monoclinic CaY<sub>2</sub>Te<sub>4</sub> in C2/m by HSE (remark: without LO-TO splitting) => top zone-centre optical mode 201 cm⁻¹
rhombohedral aluminum arsenite (AlAsO<sub>3</sub>) in R-3 by r²SCAN0 (remark: without LO-TO splitting) => top zone-centre optical mode 853 cm⁻¹
monoclinic SrBON in P2<sub>1</sub>/c by r²SCAN (remark: without LO-TO splitting) => top zone-centre optical mode 1271 cm⁻¹
cuprite cuprous oxide by HSE (remark: without LO-TO splitting) => top zone-centre optical mode 627 cm⁻¹; vs measured: highest zone-centre phonon = 79 meV (Γ4- (Γ15-) mode)
orthorhombic iron diboride (FeB<sub>2</sub>) in Pnma by r²SCAN (remark: without LO-TO splitting) => top zone-centre optical mode 947 cm⁻¹
tetragonal ZnV<sub>2</sub>O<sub>4</sub> in I4<sub>1</sub>/a by r²SCAN+U (remark: without LO-TO splitting) => top zone-centre optical mode 679 cm⁻¹
tetragonal Sr<sub>3</sub>Cu<sub>2</sub>O<sub>4</sub>Cl<sub>2</sub> in I4/mmm by r²SCAN (remark: without LO-TO splitting) => top zone-centre optical mode 510 cm⁻¹
monoclinic Li<sub>11</sub>TiBi<sub>5</sub> in Cm by r²SCAN (remark: without LO-TO splitting) => top zone-centre optical mode 392 cm⁻¹
BiAlB2O6 in C2 by r²SCAN (remark: without LO-TO splitting) => top zone-centre optical mode 1449 cm⁻¹
Gd2Mo3O12 in C2/c by r²SCAN+U (remark: without LO-TO splitting) => top zone-centre optical mode 930 cm⁻¹
scheelite-type dysprosium niobate by r²SCAN (remark: without LO-TO splitting) => top zone-centre optical mode 803 cm⁻¹
InCr3Tc2Se8 in R-3m by PBEsol+U (remark: without LO-TO splitting) => top zone-centre optical mode 270 cm⁻¹
tetragonal ordered Ba<sub>0.5</sub>Ca<sub>0.5</sub>Te<sub>2</sub> in P4/nbm by HSE (remark: without LO-TO splitting) => top zone-centre optical mode 194 cm⁻¹
hexagonal Tl<sub>3</sub>NbO<sub>4</sub> in P6<sub>3</sub> by r²SCANh (remark: without LO-TO splitting) => top zone-centre optical mode 825 cm⁻¹
scandium aluminate perovskite in Pnma by r²SCAN (remark: without LO-TO splitting) => top zone-centre optical mode 730 cm⁻¹
monoclinic ZnZrNb<sub>2</sub>O<sub>8</sub> in C2/c by HSE (remark: without LO-TO splitting) => top zone-centre optical mode 849 cm⁻¹
Ca3MgO4 in Cmmm by r²SCAN0 (remark: without LO-TO splitting) => top zone-centre optical mode 554 cm⁻¹
wurtzite aluminum nitride in P6<sub>3</sub>mc by r²SCAN (remark: without LO-TO splitting) => top zone-centre optical mode 740 cm⁻¹; vs measured: AlN (F-43m): highest zone-centre phonon = 646 cm⁻¹ (film, infrared spectroscopic ellipsometry)
Sr3Fe3SbSi2O14 in P321 by r²SCAN+U (remark: without LO-TO splitting) => top zone-centre optical mode 987 cm⁻¹
NaCaP in P-62m by r²SCAN0 (remark: without LO-TO splitting) => top zone-centre optical mode 297 cm⁻¹
V3O5 in P2/c by r²SCAN+U (remark: without LO-TO splitting) => top zone-centre optical mode 745 cm⁻¹
rhombohedral bismuth ferrite by r²SCAN+U (remark: without LO-TO splitting) => top zone-centre optical mode 654 cm⁻¹; vs measured: highest zone-centre phonon = 598.84 cm⁻¹ (R3c, E mode, highest Raman-active mode)
orthorhombic calcium thiogallate (CaGa<sub>2</sub>S<sub>4</sub>) in Cccm by r²SCAN (remark: without LO-TO splitting) => top zone-centre optical mode 413 cm⁻¹
hexagonal Ca<sub>5</sub>V<sub>3</sub>O<sub>13</sub> in P6<sub>3</sub>/m by r²SCAN (remark: without LO-TO splitting) => top zone-centre optical mode 949 cm⁻¹